{"compound": "Cr3Si-type Nb₃Sb", "system": "pH: 7", "method": "a Pourbaix diagram (r2SCAN, with tabulated energies of ions and oxides)", "thermodynamic driving force for aqueous decomposition at pH 7 and a potential of 0 V [eV/atom]": 1.89, "fraction of non-O, non-H atoms dissolved or released as gas at pH 7 and 0 V [%]": 0.00, "V(O-containing solid products)/V(parent) at pH 7, E = 0 V": 1.7}
{"compound": "P₂Se₅", "space_group": "P1̄, #2", "system": "no spin", "method": "r²SCAN", "cell volume per atom [Å3/atom]": 31.8, "measured": "P2Se5 (P21/c): volume 26.97 Å³/atom (295 K, diffraction)"}
{"compound": "InNbO₃", "space_group": "Pbca, #61", "method": "r²SCAN", "formation energy [eV/atom]": -2.33}
{"compound": "Al₂WO₆", "space_group": "P2₁/c, #14", "system": "no spin", "method": "r²SCAN", "crystallographic density Dx [g/cm^3]": 6.05, "atomization energy per atom [eV/atom]": 6.39}